Simulation summary

fluorite CdF2 (Fm-3m)
functional: optB88-vdW
vL: 4.79 km s⁻¹
transverse acoustic velocity: 2.18 km s⁻¹
characteristic Debye temperature Θ: 302 K
experiment: longitudinal speed of sound = 4.838 km/s (fluorite, 295 K, Hill average of single-crystal constants, ultrasonic pulse), transverse speed of sound = 2.274 km/s (fluorite, 295 K, Hill average of single-crystal constants, ultrasonic pulse), Debye temperature = 337 K (fluorite, from elastic constants)

bcc Cr
functional: PBE+D3
vL: 7.29 km s⁻¹
transverse acoustic velocity: 4.26 km s⁻¹
characteristic Debye temperature Θ: 619 K
experiment: longitudinal speed of sound = 6850 m/s (A2 (bcc), 323 K), transverse speed of sound = 3.992 km/s (298 K, quasi-isotropic), Debye temperature = 630 K (bcc)

1T-CrTe2 (P-3m1)
functional: DFT (PBEsol)
vL: 3.21 km s⁻¹
transverse acoustic velocity: 1.76 km s⁻¹
characteristic Debye temperature Θ: 198 K

marcasite-type FeSe2 (Pnnm)
functional: BLYP
vL: 5.51 km s⁻¹
transverse acoustic velocity: 3.44 km s⁻¹
characteristic Debye temperature Θ: 430 K
experiment: Debye temperature = 366 K (calorimetric, near 0 K, from T^3 law)

AuCu3-type YbIn₃
functional: DFT (LDA)
vL: 3.41 km s⁻¹
transverse acoustic velocity: 1.97 km s⁻¹
characteristic Debye temperature Θ: 230 K

chalcopyrite CuGaSe₂
functional: optB86b-vdW
vL: 4.33 km s⁻¹
transverse acoustic velocity: 2.26 km s⁻¹
characteristic Debye temperature Θ: 265 K
experiment: Debye temperature = 275 K (chalcopyrite)

A15 Nb₃Au
functional: MS2
vL: 5.09 km s⁻¹
transverse acoustic velocity: 2.49 km s⁻¹
characteristic Debye temperature Θ: 313 K
experiment: Debye temperature = 253 K (by calorimetry)

CoSb₃ (Im-3, No. 204)
functional: revPBE
vL: 4.60 km s⁻¹
transverse acoustic velocity: 2.77 km s⁻¹
characteristic Debye temperature Θ: 314 K
experiment: longitudinal speed of sound = 4.59 km/s, transverse speed of sound = 2.83 km/s (skutterudite, 298 K, 99% dense), Debye temperature = 307 K (skutterudite, 298 K, from elastic constants, 99.5% dense)

cubic CaF₂
functional: MS2
vL: 6.69 km s⁻¹
transverse acoustic velocity: 3.66 km s⁻¹
characteristic Debye temperature Θ: 507 K
experiment: longitudinal speed of sound = 6.655 km/s (fluorite, 298 K, Hill average of single-crystal constants, pulse ultrasonic), transverse speed of sound = 3.62 km/s (fluorite, isotropic polycrystal average), Debye temperature = 514 K (single crystal, from elastic constants, low-temperature single-crystal elastic constants)

pyrite-type NiSe2 (Pa-3)
functional: optB88-vdW
vL: 4.56 km s⁻¹
transverse acoustic velocity: 2.38 km s⁻¹
characteristic Debye temperature Θ: 304 K
experiment: Debye temperature = 297 K (calorimetric, near 0 K, from T^3 law)

tetragonal TlSe
functional: BEEF-vdW
vL: 2.11 km s⁻¹
transverse acoustic velocity: 1.14 km s⁻¹
characteristic Debye temperature Θ: 118 K
experiment: Debye temperature = 180 K (tetragonal)

TlGaTe₂ (I4/mcm, No. 140)
functional: DFT (LDA)
vL: 2.74 km s⁻¹
transverse acoustic velocity: 1.55 km s⁻¹
characteristic Debye temperature Θ: 167 K
experiment: Debye temperature = 155 K (TlSe type)

NaBrO₃ (P2₁3, No. 198)
functional: MS2
vL: 4.00 km s⁻¹
transverse acoustic velocity: 2.29 km s⁻¹
characteristic Debye temperature Θ: 307 K
experiment: longitudinal speed of sound = 3.954 km/s (cubic, single crystal, 298 K, Hill average of single-crystal constants, adiabatic, ultrasonic pulse), transverse speed of sound = 2.235 km/s (cubic, single crystal, 298 K, Hill average of single-crystal constants, adiabatic, ultrasonic pulse), Debye temperature = 300 K (300 K, from elastic constants, Hill average from single-crystal elastic constants, ultrasonic pulse)

zinc-blende AlP
functional: optB86b-vdW
vL: 7.97 km s⁻¹
transverse acoustic velocity: 4.50 km s⁻¹
characteristic Debye temperature Θ: 538 K
experiment: Debye temperature = 687 K (300 K)

zinc-blende HgSe (F-43m, No. 216)
functional: DFT (PBE)
vL: 2.84 km s⁻¹
transverse acoustic velocity: 1.35 km s⁻¹
characteristic Debye temperature Θ: 143 K
experiment: Debye temperature = 151 K (from elastic constants, 10 MHz pulse-echo elastic constants)

YNiC₂ (Amm2, No. 38)
functional: vdW-DF3-opt2
vL: 7.11 km s⁻¹
transverse acoustic velocity: 4.14 km s⁻¹
characteristic Debye temperature Θ: 592 K
experiment: YNiC2 (Cm): Debye temperature = 620 K (polycrystal, calorimetric, relaxation calorimetry)

PrNi₅ (P6/mmm, No. 191)
functional: BLYP
vL: 4.86 km s⁻¹
transverse acoustic velocity: 2.49 km s⁻¹
characteristic Debye temperature Θ: 335 K
experiment: Debye temperature = 230 K (hexagonal)

HfRh (Pm-3m, No. 221)
functional: vdW-DF2
vL: 3.88 km s⁻¹
transverse acoustic velocity: 1.40 km s⁻¹
characteristic Debye temperature Θ: 174 K
experiment: HfRh (phase not stated): Debye temperature = 270 K (calorimetric, annealed 3 h at 1600 C)

half-Heusler LuPtBi
functional: DFT (PBEsol)
vL: 3.50 km s⁻¹
transverse acoustic velocity: 1.84 km s⁻¹
characteristic Debye temperature Θ: 213 K
experiment: Debye temperature = 190 K (cubic half-Heusler, calorimetric, specific heat)

α-Sc
functional: DFT (LDA)
vL: 5.79 km s⁻¹
transverse acoustic velocity: 3.33 km s⁻¹
characteristic Debye temperature Θ: 390 K
experiment: longitudinal speed of sound = 5.57 km/s, transverse speed of sound = 3.07 km/s (polycrystal, transducer transit time), Debye temperature = 359 K (low temperature)

Laves phase CsBi2 (Fd-3m)
functional: rVV10
vL: 2.38 km s⁻¹
transverse acoustic velocity: 1.17 km s⁻¹
characteristic Debye temperature Θ: 114 K
experiment: Debye temperature = 123 K (single crystal, calorimetric, low-temperature specific heat)

cubic ZrC
functional: OFR2
vL: 8.35 km s⁻¹
transverse acoustic velocity: 5.11 km s⁻¹
characteristic Debye temperature Θ: 714 K
experiment: longitudinal speed of sound = 8.24 km/s (298 K), Debye temperature = 699 K (experimental value quoted from Chang)

AlB2-type TaB₂
functional: rVV10
vL: 6.80 km s⁻¹
transverse acoustic velocity: 3.99 km s⁻¹
characteristic Debye temperature Θ: 623 K
experiment: Debye temperature = 452 K (calorimetric, low-temperature heat capacity)

cubic BaSnO3 (Pm-3m)
functional: rVV10
vL: 6.10 km s⁻¹
transverse acoustic velocity: 3.61 km s⁻¹
characteristic Debye temperature Θ: 486 K
experiment: longitudinal speed of sound = 6.373 km/s (polycrystal, 95% dense, ultrasonic pulse-echo), transverse speed of sound = 3.81 km/s (at 95% of the theoretical density, at room temperature, by ultrasonic pulse-echo, on a sintered polycrystal), Debye temperature = 497 K (cubic, single crystal, calorimetric, undoped, flux-grown, specific heat)